Gd6Al9SiO23N (C2), site: Gd1
functional: an estimate of Ce³⁺'s light (PBEsol ΔSCF and a learned potential's force constants)
estimated Stokes shift of the Ce³⁺ emission: 0.28 eV
estimated PL linewidth of each Ce(III) doublet component at T = 300 K: 229 meV

Sr₂₇O₂₆Te (Fm3̄m)
functional: r2SCAN
net spin moment: 0.00 μB/atom

Mg3Ag5 (P-4m2)
functional: LDA
shear elastic modulus: 26 GPa
E: 71 GPa

Mg4ZrN4 (P2/c)
functional: r2SCAN
mass density: 3.46 g/cm³
energy above the lowest-energy combination of other phases: 279 meV per atom
cohesive energy of the solid: 4.47 eV per atom

Sr₂Ga₂O₅ (P2₁/c)
functional: r2SCAN
shear elastic modulus: 25 GPa
E: 65 GPa

SrB₅C₂N₂H₃ (Cmc2₁), beryllium dopant on a boron site
functional: the study of a defect (r²SCAN, against HSE06's band edges)
impurity formation energy for a Fermi level at the center of the band gap: 0.74 eV

Co2ScO2(BO3) (Pbam), (111) surface
functional: r2SCAN
surface energy: 1.21 J/m2

Cs₄KAu₃Cl₂ (P4mm)
functional: HSE06
calculated Eg (direct): 1.84 eV
calculated energy gap including spin-orbit interaction: 0.90 eV

Pd₄Pt₂Au₃Bi(118) surface (I4/mmm)
functional: r²SCAN+rVV10
surface energy: 1.51 J/m2

NaNi₇Mo₈O₃₂ (P1)
functional: r2SCAN
largest atomic magnetic moment: 1.62 μB
magnetization: 0.11 T
energy advantage of parallel spin alignment over the best alternative arrangement: -6 meV per magnetic atom

Ga₅O₇(OH) (P6₃mc)
functional: r2SCAN
mass density: 5.96 g/cm³
energy above the lowest-energy combination of other phases: 10 meV per atom
cohesive energy of the solid: 4.78 eV per atom

TlZn₇Be₆PS₁₃ (R3)
functional: r²SCANh
net spin moment: 0.00 μB/atom

Mn8CoNi3Al4 (P-43m)
functional: r2SCAN
B0: 107 GPa

Li₁₁Ti₅O₁₆ (P1̄)
functional: r2SCAN
B0: 111 GPa

ZrSn₂O₄ (P2₁/c)
functional: r²SCAN+rVV10
mass density: 6.27 g/cm³
energy above the lowest-energy combination of other phases: 43 meV per atom
cohesive energy of the solid: 5.90 eV per atom

Y₂Co₇ (R3̄m)
functional: r2SCAN
average volume per atom: 14.4 Å^3/atom

CrB (chromium monoboride) (Pnma)
functional: r2SCAN
ΔHf: -0.40 eV per atom
measured: CrB (orthorhombic, Cmcm): formation enthalpy -75.4 kJ/mol, or -0.391 eV/atom

AgNb2Se4 (Cmce), (001) surface
functional: r2SCAN
electron work function: 3.88 eV

Cu₄MgBeSi₂Te₈ (P4̄)
functional: r²SCAN+rVV10
shear elastic modulus: 26 GPa
E: 69 GPa

Cs₂SnO₃ (cesium stannate) (Cmcm)
functional: HSE06
ΔHf: -1.55 eV per atom

Bi₄Ge₅O₁₄(BO₃)F (Pm)
functional: r²SCANh
net spin moment: 0.00 μB/atom

Ba₃Nb₂O₇ (I4/mmm)
functional: r2SCAN
shear elastic modulus: 70 GPa
E: 180 GPa

NaBiO3 (R3c)
functional: r2SCAN
calculated band gap Eg: 0.79 eV
measured: NaBiO3 (R-3): band gap 2.53 eV

Sr2NCl (R-3m)
functional: HSE06
calculated Eg (direct): 2.92 eV

Mg₈Cd₈Zn₁₅SnTe₃₂ (P4̄)
functional: HSEsol
calculated band gap Eg: 1.21 eV

HoAl₃(0001) surface (P6₃/mmc)
functional: r2SCAN
electron work function: 4.11 eV

In14Ge6SeS28 (P-1)
functional: r2SCAN
B0: 38 GPa

Mn₂ScTaO₆ (P1)
functional: r²SCAN+U
average volume per atom: 12.2 Å^3/atom

LuCo₂Si₂ (I4/mmm)
functional: r²SCAN, from the Fermi surface
average plasma frequency: 4.18 eV

Au5Al6O12 (Amm2), (100) surface
functional: r2SCAN
surface energy: 0.98 J/m2

CsY₂Sc₂GeS₄ (R3̄m)
functional: r2SCAN
mass density: 4.26 g/cm³
cohesive energy of the solid: 5.18 eV per atom
DOS at EF: 0.217 per eV per atom

orthorhombic silver gallium sulfide
functional: HSE06+D3
calculated Eg (direct): 2.49 eV
calculated energy gap including spin-orbit interaction: 2.48 eV
mass density: 4.79 g/cm³
energy above the lowest-energy combination of other phases: -69 meV per atom
measured: AgGaS2 (Pna21): band gap 2.7 eV (nanostructure, 295 K, optical absorption); AgGaS2 (chalcopyrite, I-42d): density 4.72 g/cm³ (X-ray)